Calculated properties

Compound	Symmetry	Case	Method	Remark	ω<sub>max</sub>(Γ) [cm-1]	experiment
KCdI<sub>3</sub>	Pm-3m	-	DFT-r2SCAN	without LO-TO splitting	115	-
Ga₄TeSeS₂	P3m1	-	PBE+D3(BJ)	without LO-TO splitting	318	-
MgHfN<sub>2</sub>	I-42d	-	DFT-PBEsol	without LO-TO splitting	756	-
A-lanthanum oxide	-	biaxial ε<sub>∥</sub> = +1.5%, (0001) plane	DFT-PBEsol	without LO-TO splitting	435	unstrained La2O3 (P-3m1): highest zone-centre phonon = 408 cm⁻¹ (single crystal, Raman spectroscopy)
CaPbZr<sub>2</sub>O<sub>6</sub>	Pmm2	-	MACE-MPA-0 (machine-learned potential)	without LO-TO splitting	713	-
delta-WN	P-6m2	+1.5% uniaxial strain along [11-20]	DFT-r2SCAN	without LO-TO splitting	479	-
TaInPCl	-	two-dimensional (2D) nanosheet	DFT-PBE	without LO-TO splitting	437	-
RuNi<sub>3</sub>Cu<sub>2</sub>Al<sub>4</sub>	P3m1	-	PET-OMat-S (machine-learned potential)	without LO-TO splitting	378	-